Calculated properties

Crystal  Symmetry  Case  Method  Remark  Theoretical band gap [eV]  experiment
CdCu2O4  I41/a, No. 88  -  HSE06 hybrid DFT  doubtful: two programs disagree under PBEsol  1.72  -
BiCZr6  R-3, No. 148  -  HSE06 hybrid DFT  -  0.00  -
CrNbSi6Ta4  P2/m, No. 10  -  HISS  -  0.00  -
Al3As4In3P2  Cm, No. 8  P = 1.5 GPa  GW (G₀W₀@r²SCAN)  -  1.84  -
O8PbS2  C2/m, No. 12  -  r2SCAN meta-GGA  -  1.39  -
PTa  I41md, No. 109  uniaxially strained by +2% along [001], zero transverse strain  HSE06 hybrid DFT  -  0.00  unstrained PTa (I41md): band gap = 0 eV (metallic, no gap)
Ba3NiO4  R-3c, No. 167  +2% uniaxial deformation along [0001]  HSE06 hybrid DFT  -  3.49  -
BrPPbSr  R3m, No. 160  at the lattice parameters of BaSrPBr  HSE06 hybrid DFT  -  1.71  -
Cd2Hg2S2Se3Zn  Cm, No. 8  -  HSE06 hybrid DFT  -  1.00  -
Au4Cu3  I4/mmm  -  DFT-LDA  -  0.00  -
C6H22N2O6P2  P21/c, No. 14  -  PBE0  -  9.01  -
CoCrPt6  P4mm, No. 99  -  HSEsol  -  0.00  -
COS  R3m, No. 160  -  rVV10  -  4.41  -
Pb4S2SnTe3  I4mm, No. 107  biaxial ε∥ = +1.6%, (001) plane  HSE06 hybrid DFT  -  0.45  -
CaLaN  P4/nmm, No. 129  -  r2SCAN meta-GGA  -  0.00  -
TaRhNi4  F-43m  -1% biaxial strain in the (111) plane  HSE06 hybrid DFT  -  0.00  -
CrGaSe3  P21/m  no spin  HSE06 hybrid DFT  -  0.00  -
HgLi2Se4Si  I-42m, No. 121  -  HSE06 hybrid DFT  -  2.22  -
Cu5Ta  P-62m, No. 189  uniaxially strained by +3% along [0001], zero transverse strain  DFT (PBEsol)  -  0.00  -
AlPt4Zn3  I4/mmm, No. 139  -  HSE06 hybrid DFT  -  0.00  -
C7H10N2O2  P-1, No. 2  -  DFT-LDA  -  4.24  -
Fe3In2Si4  Cmcm, No. 63  -  SG4  -  0.00  -
Co2FeGe2Mn  Pmc21, No. 26  -  r2SCAN meta-GGA  -  0.00  -
Ag5ClTe2  C2/m, No. 12  at the lattice parameters of Ag5Se2Cl  PBE0-1/3  -  2.60  -
In3AlP3As  P3m1  -0.75% biaxial strain in the (0001) plane  r2SCAN meta-GGA  -  1.06  -
RuSb  Pnma, No. 62  +2.4% (010) biaxial strain, out-of-plane dimension fixed  vdW-DF2  -  0.00  unstrained RuSb (Pnma): band gap = 0 eV (a metal, no gap)
AgI6In2Y  R3, No. 146  at the lattice parameters of KYIn2I6  LAK  -  2.74  -
Al2As2In3Sb3  R3m, No. 160  at the lattice parameters of In3Al2P2Sb3  HSE06 hybrid DFT  -  0.49  -
PbS2Zn  R-3m, No. 166  P = 1.5 GPa  DFT (PBEsol)  -  0.00  -
Ge2SeSn2Te3  C2/m, No. 12  -  r2SCAN meta-GGA  -  0.27  -
BeCuGaSe3  Cm, No. 8  Cm atomic arrangement with 57% mixed pairs  TM  doubtful: the gap is so narrow that the bands may be crossed or inverted  0.05  -
BGa4P5  R3m, No. 160  -  HSE06 hybrid DFT  -  1.42  -